Calculated properties

Task: estimate the DFT-PBE result for Hg3Cu6As4S12 [R3] (+1.5% uniaxial strain along [0001]).
Answer: unit-cell parameter a 13.90 Å, unit cell dimension c 9.601 Å, mass density 5.172 g/cm3, mean NN distance 2.346 Å, shortest bond length from S to its first coordination sphere 2.295 Å and maximum first-shell S–neighbour separation r_max 2.623 Å
When unstrained Hg3Cu6As4S12 (aktashite, R3) is measured, a = 13.73, c = 9.329 Å and the density is 5.5 g/cm³.

Task: estimate the PBE+U result for VKF4 [Pmmn].
Answer: unit-cell parameter a 7.763 Å, b 7.770 Å and unit cell dimension c 6.163 Å

Q: What does DFT-PBEsol give for SnInCu [I4mm]?
A: The unit-cell parameter a is 3.145 Å, the unit cell dimension c is 12.18 Å, the mass density is 8.190 g/cm3 and the mean NN distance is 2.820 Å.

Task: estimate the DFT-r2SCAN result for PdPtSi2 [Pmn21] (-1.5% uniaxial strain along [100]).
Answer: unit-cell parameter a 3.510 Å, b 5.609 Å, unit cell dimension c 6.053 Å, mass density 9.967 g/cm3, mean NN distance 2.429 Å and shortest bond length from Pd to its first coordination sphere 2.418 Å

Q: What does DFT-PBEsol give for Mg2SeSO2 [R3m]?
A: The unit-cell parameter a is 3.544 Å, the unit cell dimension c is 24.77 Å, the mass density is 3.542 g/cm3 and the mean NN distance is 1.938 Å.

Task: estimate the DFT-r2SCAN result for CuAu-ordered copper indium diselenide.
Answer: unit-cell parameter a 4.126 Å, unit cell dimension c 5.778 Å, mass density 5.676 g/cm3 and mean NN distance 2.474 Å
Experimentally, CuInSe2 (chalcopyrite, I-42d) has a density of 5.77 g/cm³.

Task: estimate the DFT-PBE result for TiHfGeSi3 [C2] (+2.4% biaxial strain in the (001) plane).
Answer: unit-cell parameter a 5.109 Å, b 8.761 Å, unit cell dimension c 5.072 Å, mass density 6.493 g/cm3, mean NN distance 2.625 Å and shortest bond length from Ge to its first coordination sphere 2.618 Å

Task: estimate the DFT-PBEsol result for cadmium tin phosphide [R3m] (-1.6% uniaxial strain along [1-100]).
Answer: unit-cell parameter a 4.127 Å, unit cell dimension c 20.25 Å, mass density 4.825 g/cm3, mean NN distance 2.495 Å, shortest bond length from Cd to its first coordination sphere 2.480 Å and maximum first-shell Cd–neighbour separation r_max 2.624 Å
When unstrained CdSnP2 (chalcopyrite, I-42d) is measured, the density is 4.85 g/cm³ (298 K, X-ray).

Task: estimate the DFT-PBE result for ZnCdTe2 [P-4m2] (-2% biaxial strain in the (001) plane).
Answer: unit-cell parameter a 4.419 Å, unit cell dimension c 6.592 Å, mass density 5.585 g/cm3, mean NN distance 2.719 Å, shortest bond length from Cd to its first coordination sphere 2.837 Å and maximum first-shell Cd–neighbour separation r_max 2.837 Å

Task: estimate the DFT-PBEsol result for KMgYN2 [P-4m2] (at 1 GPa).
Answer: unit-cell parameter a 4.088 Å, unit cell dimension c 6.191 Å, mass density 2.894 g/cm3, mean NN distance 2.384 Å, shortest bond length from Mg to its first coordination sphere 2.227 Å and maximum first-shell Mg–neighbour separation r_max 2.227 Å

Q: What does PBE+D3(BJ) give for SbTaAs2Cl2 [P-6m2]?
A: The unit-cell parameter a is 3.274 Å, the unit cell dimension c is 13.45 Å, the mass density is 6.962 g/cm3 and the mean NN distance is 2.759 Å.

Task: estimate the DFT-PBE result for Cd2SeSO8 [Pm] (+2% biaxial strain in the (001) plane).
Answer: unit-cell parameter a 5.092 Å, b 6.743 Å, unit cell dimension c 4.922 Å, mass density 4.561 g/cm3, mean NN distance 1.706 Å and shortest bond length from O to its first coordination sphere 1.476 Å

Task: estimate the DFT-PBEsol result for NiPtRu2Ge4 [Pm] (-2% uniaxial strain along [100]).
Answer: unit-cell parameter a 5.618 Å, b 3.243 Å, unit cell dimension c 12.82 Å, mass density 10.61 g/cm3, mean NN distance 2.425 Å and shortest bond length from Pt to its first coordination sphere 2.461 Å

Q: What does PBE+D3(BJ) give for MoWSe4 [C2/m] (-4.5% uniaxial strain along [010])?
A: The unit-cell parameter a is 26.32 Å, the b is 3.133 Å, the unit cell dimension c is 5.726 Å, the mass density is 8.586 g/cm3, the mean NN distance is 2.511 Å and the shortest bond length from Se to its first coordination sphere is 2.508 Å.

Q: What does DFT-r2SCAN give for PdSn4 [Ccce] (-1% uniaxial strain along [001])?
A: The unit-cell parameter a is 6.481 Å, the b is 11.66 Å, the unit cell dimension c is 6.383 Å, the mass density is 8.007 g/cm3, the mean NN distance is 2.804 Å and the shortest bond length from Sn to its first coordination sphere is 2.804 Å.
Experiment gives PdSn4 (Ccce) a = 6.442, b = 11.445, c = 6.389 Å (diffraction, on the paper's own axes).

Q: What does DFT-PBEsol give for AgYCs2Cl6 [Fm-3m]?
A: The unit-cell parameter a is 10.57 Å, the mass density is 3.802 g/cm3, the mean NN distance is 2.839 Å, the shortest bond length from Cl to its first coordination sphere is 2.606 Å and the maximum first-shell Cl–neighbour separation r_max is 2.678 Å.
In the lab, it shows a = 10.698 Å (cubic elpasolite (K2NaAlF6 type)).

Q: What does DFT-PBE give for molybdenum diboride [P63/mmc]?
A: The unit-cell parameter a is 3.018 Å, the unit cell dimension c is 13.96 Å, the mass density is 7.094 g/cm3, the mean NN distance is 1.938 Å and the shortest interatomic distance involving Mo is 2.217 Å.
Measurements on MoB2 (AlB2 type, P6/mmm) find a density of 7780 kg/m³.

Task: estimate the DFT-PBE result for TiAs [P63/mmc] (-1.5% uniaxial strain along [1-100]).
Answer: unit-cell parameter a 3.616 Å, unit cell dimension c 12.16 Å, mass density 5.868 g/cm3, mean NN distance 2.558 Å, shortest bond length from Ti to its first coordination sphere 2.531 Å and maximum first-shell Ti–neighbour separation r_max 2.649 Å
As measured, unstrained TiAs (B_i, P63/mmc) has a = 3.64, c = 12.05 Å.

Q: What does PBE+D3(BJ) give for WPBr [P-6m2]?
A: The unit-cell parameter a is 3.169 Å, the unit cell dimension c is 12.27 Å, the mass density is 9.172 g/cm3 and the mean NN distance is 2.546 Å.

Q: What does DFT-r2SCAN give for LaTeCl [P4/nmm] (-2.4% uniaxial strain along [110])?
A: The unit-cell parameter a is 4.510 Å, the unit cell dimension c is 8.377 Å, the mass density is 5.886 g/cm3, the mean NN distance is 3.118 Å, the shortest bond length from Cl to its first coordination sphere is 3.024 Å and the maximum first-shell Cl–neighbour separation r_max is 3.233 Å.
Measurements on unstrained LaTeCl (P4/nmm) find a = 4.517, c = 8.274 Å (X-ray diffraction).

Task: estimate the DFT-PBE result for Cd2SrSb2 [P-3m1].
Answer: unit-cell parameter a 4.794 Å, unit cell dimension c 7.895 Å, mass density 5.876 g/cm3, mean NN distance 3.015 Å, shortest bond length from Sb to its first coordination sphere 2.919 Å and maximum first-shell Sb–neighbour separation r_max 3.399 Å
As measured, it has a = 4.709, c = 7.822 Å (diffraction).

Q: What does DFT-PBEsol give for Ni2CoSi6 [P-3m1]?
A: The unit-cell parameter a is 3.765 Å, the unit cell dimension c is 9.329 Å, the mass density is 5.000 g/cm3 and the mean NN distance is 2.292 Å.

Q: What does rev-vdW-DF2 give for WMo3Se8 [Pmm2]?
A: The unit-cell parameter a is 3.303 Å, the b is 13.04 Å, the unit cell dimension c is 5.721 Å, the mass density is 7.438 g/cm3, the mean NN distance is 2.541 Å and the shortest bond length from Mo to its first coordination sphere is 2.539 Å.

Q: What does DFT-PBE give for Cu3NaF7 [C2/c] (remark: doubtful)?
A: The unit-cell parameter a is 12.31 Å, the b is 7.500 Å, the unit cell dimension c is 7.035 Å, the mass density is 4.091 g/cm3, the mean NN distance is 1.963 Å and the cell angle beta (conventional cell) is 119.9 °.
In the lab, it shows a = 12.124, b = 7.344, c = 6.924 Å (diffraction structure refinement, on the paper's own axes).

Q: What does DFT (LDA) give for orthorhombic magnesium germanium nitride (+2% biaxial strain in the (100) plane)?
A: The unit-cell parameter a is 5.377 Å, the b is 6.693 Å, the unit cell dimension c is 5.236 Å, the mass density is 4.404 g/cm3, the mean NN distance is 1.912 Å and the shortest bond length from N to its first coordination sphere is 1.856 Å.
Measurements on MgGeN2 (wurtzite-derived orthorhombic, Pna21) find a = 5.494, b = 6.611, c = 5.166 Å (powder, on the paper's own axes). Measurements on unstrained MgGeN2 (Pna21) find a density of 4.41 g/cm³ (X-ray density, X-ray powder diffraction).

Task: estimate the DFT-r2SCAN result for Hg4SSeTe2 [P3m1] (+1.6% uniaxial strain along [0001]).
Answer: unit-cell parameter a 4.449 Å, unit cell dimension c 29.76 Å, mass density 7.608 g/cm3, mean NN distance 2.710 Å, shortest bond length from Se to its first coordination sphere 2.697 Å and maximum first-shell Se–neighbour separation r_max 2.722 Å

Q: What does r²SCAN+D3(BJ) give for Mo2WNbS8 [Pmm2] (-2% biaxial strain in the (010) plane)?
A: The unit-cell parameter a is 3.146 Å, the b is 12.28 Å, the unit cell dimension c is 5.459 Å, the mass density is 5.707 g/cm3, the mean NN distance is 2.397 Å and the shortest bond length from S to its first coordination sphere is 2.389 Å.

Task: estimate the DFT-PBE result for AlCo2Lu2 [Fdd2].
Answer: unit-cell parameter a 9.581 Å, b 14.09 Å and unit cell dimension c 5.238 Å

Task: estimate the DFT-PBEsol result for Co5Ir [C2/m] (+1.5% uniaxial strain along [100]).
Answer: unit-cell parameter a 8.416 Å, b 2.534 Å, unit cell dimension c 6.946 Å, mass density 12.04 g/cm3, mean NN distance 2.443 Å and shortest bond length from Ir to its first coordination sphere 2.534 Å

Task: estimate the DFT-PBEsol result for Al2GaInSb4 [P3m1] (-1% biaxial strain in the (0001) plane).
Answer: unit-cell parameter a 4.360 Å, unit cell dimension c 14.56 Å, mass density 5.025 g/cm3, mean NN distance 2.672 Å, shortest bond length from Sb to its first coordination sphere 2.645 Å and maximum first-shell Sb–neighbour separation r_max 2.811 Å

Q: What does DFT-PBEsol give for Ga3NPAs [P3m1] (+3.6% biaxial strain in the (11-20) plane)?
A: The unit-cell parameter a is 3.762 Å, the unit cell dimension c is 9.457 Å, the mass density is 4.871 g/cm3, the mean NN distance is 2.193 Å, the shortest bond length from Ga to its first coordination sphere is 1.979 Å and the maximum first-shell Ga–neighbour separation r_max is 2.539 Å.

Q: What does PBE+D3(BJ) give for AlCuF4 [Cmmm]?
A: The unit-cell parameter a is 6.858 Å, the b is 7.477 Å, the unit cell dimension c is 2.866 Å, the mass density is 3.763 g/cm3 and the mean NN distance is 1.883 Å.